Simulation summary

According to r2SCAN+U, Mg$_{2}$MnF$_{6}$ (P4$_{2}$/mnm, tetragonal) (remark: without LO-TO splitting) has an ω$_{max}$(Γ) of 560 1/cm. At the DFT-HSE06 level, Al$_{2}$Ge$_{2}$O$_{7}$ (C2/c, monoclinic) (remark: without LO-TO splitting) shows an ω$_{max}$(Γ) of 992 1/cm. At the DFT-r2SCAN level, K3MoO4 (Pmn21) (remark: without LO-TO splitting) shows an ω$_{max}$(Γ) of 785 1/cm. At the r2SCAN+U level, Sr$_{3}$FeSi$_{2}$O$_{8}$ (Pmc2$_{1}$, orthorhombic) (remark: without LO-TO splitting) shows an ω$_{max}$(Γ) of 938 1/cm. According to r2SCANh, Ba$_{8}$Ti$_{3}$Nb$_{4}$O$_{24}$ (P-3m1, trigonal) (remark: without LO-TO splitting) has an ω$_{max}$(Γ) of 879 1/cm. According to r2SCANh, Ba$_{3}$WO$_{6}$ (Fm-3m, cubic) (remark: without LO-TO splitting) has an ω$_{max}$(Γ) of 865 1/cm. According to r2SCAN+rVV10, Ca$_{4}$MnS$_{5}$ (I-4, tetragonal) (remark: without LO-TO splitting) has an ω$_{max}$(Γ) of 285 1/cm. At the DFT-r2SCAN level, Lu$_{2}$O$_{2}$(O$_{2}$) (C2/m, monoclinic) (remark: without LO-TO splitting) shows an ω$_{max}$(Γ) of 914 1/cm. At the r2SCANh level, orthorhombic LuGaO$_{3}$ (remark: without LO-TO splitting) shows an ω$_{max}$(Γ) of 690 1/cm. According to DFT-r2SCAN, SrLu$_{2}$O$_{4}$ (Pnma, orthorhombic) (remark: without LO-TO splitting) has an ω$_{max}$(Γ) of 614 1/cm. At the DFT-r2SCAN level, Rb2Zn2O3 (C2/m) (remark: without LO-TO splitting) shows an ω$_{max}$(Γ) of 654 1/cm. In the lab, BaWO4 (I41/a) shows a highest zone-centre phonon of 925 cm⁻¹ (spontaneous Raman). At the r2SCAN0 level, scheelite-type BaWO$_{4}$ (remark: without LO-TO splitting) shows an ω$_{max}$(Γ) of 979 1/cm. According to DFT-r2SCAN, orthorhombic CaHfO$_{3}$ (Pnma, orthorhombic) (remark: without LO-TO splitting) has an ω$_{max}$(Γ) of 794 1/cm. According to DFT-r2SCAN, Mg$_{2}$Ge$_{2}$As$_{3}$P (C2, monoclinic) (remark: without LO-TO splitting) has an ω$_{max}$(Γ) of 363 1/cm. At the DFT-r2SCAN level, La$_{2}$GaAlO$_{6}$ (R-3, rhombohedral) (remark: without LO-TO splitting) shows an ω$_{max}$(Γ) of 743 1/cm. According to r2SCANh, Li5TaO5 (C2/m) (remark: without LO-TO splitting) has an ω$_{max}$(Γ) of 767 1/cm. In experiments on Mg2GeO4 (Fd-3m), the highest zone-centre phonon is 777 cm⁻¹ (powder, Raman). At the DFT-r2SCAN level, Mg2GeO4 (Fd-3m) (remark: without LO-TO splitting) shows an ω$_{max}$(Γ) of 771 1/cm. According to r2SCANh, Hf7TiO16 (P-1) (remark: without LO-TO splitting) has an ω$_{max}$(Γ) of 804 1/cm. According to DFT-r2SCAN, Ba$_{4}$Zr$_{3}$O$_{10}$ (I4/mmm, tetragonal) (remark: without LO-TO splitting) has an ω$_{max}$(Γ) of 697 1/cm. According to r2SCAN+rVV10, chalcopyrite LiInSe$_{2}$ (I-42d, tetragonal) (remark: without LO-TO splitting) has an ω$_{max}$(Γ) of 359 1/cm. According to DFT-r2SCAN, Sc$_{2}$TiO$_{5}$ (Amm2, orthorhombic) (remark: without LO-TO splitting) has an ω$_{max}$(Γ) of 743 1/cm. At the r2SCANh level, Mg$_{2}$HgSe$_{3}$ (Cc, monoclinic) (remark: without LO-TO splitting) shows an ω$_{max}$(Γ) of 300 1/cm. At the r2SCANh level, Ba(ClO3)2 (Fdd2) (remark: without LO-TO splitting) shows an ω$_{max}$(Γ) of 1060 1/cm. In the lab, Cu2CdGeS4 (Pmn21) shows a highest zone-centre phonon of 388 cm⁻¹ (powder, 295 K, micro-Raman). According to DFT-r2SCAN, wurtzstannite Cu$_{2}$CdGeS$_{4}$ (remark: without LO-TO splitting) has an ω$_{max}$(Γ) of 387 1/cm.